DFT results

r²SCAN+rVV10 run on SrTa2S5O in Cm, +2% uniaxial strain along [001] finished: V/N = 22.1 Å³/atom
WC run on ordered Hf0.5Zr1.5P in I4mm, tetragonal finished: density of states within about 0.2 eV of the Fermi energy = 0.566 states/eV per atom
HSE06+D3 run on HfK2I6 in R-3, rhombohedral finished: V/N = 42.6 Å³/atom
DFT-LDA run on GaPO4 in I-4, tetragonal finished: V/N = 14.4 Å³/atom [observed: GaPO4 (P3121): volume 12.60 Å³/atom (173 K, diffraction)]
PET-MAD-S 1.6 (machine-learned potential) run on InLaTe2 in R3m, rhombohedral, +1% [11-20] uniaxial strain finished: V/N = 38.5 Å³/atom
GGA-PBEsol run on Sc4AsS3 in I4/mmm, tetragonal finished: E_f = -1.88 eV atom⁻¹
r2SCAN meta-GGA run on Ga3CuSr in I4mm, tetragonal finished: c-axis resistivity–mean free path product = 15.75 10⁻¹⁶ Ω m²
BEEF-vdW run on Sn3NiCo2 in C2/m, monoclinic finished: theoretical band gap Eg = 0.00 eV
vdW-DF2 run on Al2NP in P3m1, trigonal, under biaxial strain of +0.5% in the (0001) plane finished: elastic strain energy = 0.492 meV atom⁻¹, mean in-plane stress (negative in compression) = 1.047 GPa
GGA-PBEsol run on Cu2AgBr4 in I-4, tetragonal finished: second-order elastic constant C33 = 25.66 GPa, second-order elastic constant C44 = 12.02 GPa, Poisson's ratio (Voigt–Reuss–Hill average) = 0.323, aggregate compressional wave velocity VP = 2.381 km s⁻¹, transverse wave speed cT in a polycrystalline solid = 1.217 km s⁻¹, ΘD (elastic) = 137.5 K
GGA-PBEsol run on V2NbS3 in R32, rhombohedral finished: bulk modulus B0 = 188 GPa
HSE06 hybrid DFT run on AgCo3NbTa in R3m, rhombohedral, using the TaNbCo3Cu cell parameters finished: density of states within about 0.2 eV of the Fermi energy = 0.384 states/eV per atom
r²SCAN+rVV10 run on HfPtS3Te in P3m1 finished: E_f = -0.93 eV atom⁻¹
HSE06 hybrid DFT run on BiYNa2Se4 in P2/m, monoclinic finished: theoretical lowest direct bandgap = 2.454 eV
HSE06+D3 run on Ga3Zn3Te2SeI3 in P31m, trigonal (remark: without LO-TO splitting) finished: highest phonon wavenumber at q = 0 (without LO–TO splitting) = 285 cm^-1
HSEsol run on Pt3Rh in P4/mmm, tetragonal (remark: doubtful: it includes the strain energy of another functional's geometry) finished: relative energy vs. the Pm-3m polymorph = -26.76 meV atom⁻¹